compound, space group, system, functional, remark, result, observed
Ba2SrSeO6, Fm-3m, -, HSE06, -, magnetization M 0.00 μB per atom, -
BaYFe2O5, Pmma, -, r²SCAN+U, -, volume 13.0 A^3/atom, volume 12.97 Å³/atom (diffraction)
ScBeSi2, P4/nmm, -, PBE, -, formation enthalpy -0.40 eV per atom, -
Ba2AgFeS4, P21/m, -, r²SCAN+rVV10, -, energy advantage of parallel spin alignment over the best alternative arrangement -66.1 meV per magnetic atom, -
Y2IrHg, Fm-3m, -, PBE, -, formation enthalpy -0.62 eV per atom, -
NiIrPS3, P21, -, r²SCAN+rVV10, -, maximum on-site magnetic moment 1.20 Bohr magnetons; spontaneous magnetization 0.00 T; energy advantage of parallel spin alignment over the best alternative arrangement -81 meV per magnetic atom, -
RbPbCl3, Im-3, -, r2SCAN, -, formation enthalpy -1.73 eV per atom, -
YCo4Cu, Cmmm, -, r2SCAN, -, formation enthalpy -0.05 eV per atom, -
MnIrZn, I4mm, -, r2SCAN, -, magnetization M 0.00 μB per atom, -
LuAlSe3, P2_1/m, -, r²SCAN+rVV10, -, volume 27.2 A^3/atom, -
K2Pt5Br12, P-1, -, r²SCAN+rVV10, -, ρ 6.19 g/cm^3; formation energy with respect to competing phases 99 meV per atom; cohesive energy per atom 3.22 eV per atom, -
ThHfBr8, I-4m2, -, HSE06, -, calculated direct gap Eg^dir 3.61 eV, -
Lu2MnPt2, Immm, -, PBEsol, -, maximum on-site magnetic moment 3.36 Bohr magnetons; spontaneous magnetization 0.00 T; absolute spin polarisation at the Fermi level 0.0 %; energy advantage of parallel spin alignment over the best alternative arrangement -72 meV per magnetic atom, -
FeOCl, Pmm2, -, r²SCAN+U, -, volume 18.9 A^3/atom, FeOCl (Pmmn): volume 16.47 Å³/atom (diffraction)
Mn2TiO6, P1, transition: Curie, "r²SCAN+rVV10 fit to orders, mean field", -, TC^MFA (total-energy mapping) 115 K, -
Pb2PtI6, P2_1/c, -, r²SCAN+rVV10, -, magnetization M 0.00 μB per atom, -
NaAs, P2_1/c, -, r2SCAN, -, formation enthalpy -0.52 eV per atom, "NaAs (P212121): formation enthalpy -96.2 kJ/mol (single crystal, 298.15 K)"
TiAu2, I4/mmm, spin-restricted, r2SCAN, -, bulk modulus 170 GPa, -
ZrTiHgZn, F-43m, -, r2SCAN, -, magnetization M 0.00 μB per atom, -
NaReO4, I4_1/a, "gap: G0W0, wavelength: 589, thickness: 500", r2SCAN, -, calculated Kane energy EP of the lowest direct interband transition 0.00 eV, -
Hf3BeIn, Pm-3m, -, r2SCAN, -, volume 20.5 A^3/atom, -
EuPdSn2, Cmcm, -, r2SCAN, -, volume 24.2 A^3/atom, -
Mn5Si3-type Zr5Si3, P6_3/mcm, -, the RPA on formation and cohesion (on PBEsol's orbitals), -, cohesive energy in the random-phase approximation 6.22 eV per atom, -
GdYMg2Au4, P4/mmm, -, r2SCAN, -, formation enthalpy -0.78 eV per atom, -
MgPd2Si2, I4/mmm, -, r2SCAN, -, ρ 5.98 g/cm^3; cohesive energy per atom 4.34 eV per atom; DOS(EF) 0.45 per eV per atom, -
NaFe2F6, C2/m, -, PBE, -, calculated band gap 0.56 eV, -
CsCr2F6, Imma, -, r²SCAN+rVV10, -, maximum on-site magnetic moment 2.88 Bohr magnetons; spontaneous magnetization 0.58 T; absolute spin polarisation at the Fermi level 100 %, -
Na2MnTe2, Ibam, -, r²SCAN+rVV10, -, calculated band gap 2.16 eV, -
Gd2MgGe2, P4/mbm, -, r2SCAN, -, shear modulus 57 GPa; elastic modulus (E) 137 GPa, -
CsCuSe, Cmcm, -, r2SCAN, the crystal is unstable, −ΔE_rxn for O2 uptake 3.80 eV per molecule, -
BeB2C2, Cc, -, "a learned potential, Reuss's bound at 300 K, on a structure that the potential relaxed and DFT didn't", -, Reuss-averaged bulk modulus BR at 300 K (ML potential) 135.8 GPa, -
CoOsIr, P-3m1, -, PBEsol, -, magnetization M 0.01 μB per atom, -